Computed values

SG4 run on ZnTe, -1.2% [110] uniaxial strain finished: volume per atom = 27.7 Å^3/atom; vs experiment: unstrained ZnTe (F-43m): volume 28.22 Å³/atom (diffraction)
r2SCAN+D3(BJ)-ATM run on CdBaOS in P6_3mc finished: formation enthalpy = -1.94 eV per atom
PET-OMAD-S+D3(BJ) (machine-learned potential) run on MoSTe in R3m finished: volume per atom = 19.0 Å^3/atom
MN12-SX run on SrNa2SbH in P4/mmm, in the unit cell of Na2CaSbH finished: theoretical bandgap energy = 0.89 eV
DFT-HSE06 run on AgCuHgSnS4 in I-4, +1% biaxial strain in the (100) plane finished: volume per atom = 23.3 Å^3/atom
DFT-PBEsol run on Ga2AgCaGe in I4mm finished: in-plane ρλ product = 14.65 10⁻¹⁶ Ω m², ρλ along the c-axis = 84.12 10⁻¹⁶ Ω m², VRH Poisson's ratio = 0.342
LDA+U run on Sr2AlSbO6 in I4/m finished: theoretical bandgap energy = 2.21 eV
DFT-r2SCAN run on Li2KSbS4 in I-42m, shear strain of +3% between the [110] and [001] directions finished: mean distance to the closest neighbouring atom = 2.488 Å, shortest Sb–neighbor distance in the first coordination shell = 2.339 Å, longest Sb bond length in the first coordination shell = 2.347 Å
DFT-PBEsol run on ordered Ge0.25Si0.75 in Cmme finished: formation enthalpy = 0.11 eV per atom
vdW-DF-cx run on NbTl2KSe4 in I-42m (remark: doubtful) finished: electron effective mass m* = 0.97 mₑ
DSH run on AlN in R3m, -1.6% [0001] uniaxial strain finished: theoretical bandgap energy = 6.13 eV; vs experiment: unstrained AlN (phase not stated): band gap 6.2 eV (extrapolated to 0 K, Varshni fit)
DFT-HSE06 run on Be2PbSnSeTe3 in Pm finished: formation enthalpy = -0.35 eV per atom
HISS+SOC run on AlLiNa2I4 in I4/mmm (remark: without LO-TO splitting) finished: maximum zone-center phonon frequency (no LO-TO splitting) = 215 cm-1
HSEsol+SOC run on ordered Mo0.75W0.25 in Pm-3n finished: theoretical bandgap energy = 0.00 eV
PET-OMat-S (machine-learned potential) run on chalcopyrite CdGeAs2 in I-42d finished: formation enthalpy = -0.08 eV per atom; vs experiment: formation enthalpy -64.8 kJ/mol
PBEsol+U run on CuKTe in P6_3/mmc finished: volume per atom = 28.9 Å^3/atom; vs experiment: volume 28.57 Å³/atom (diffraction)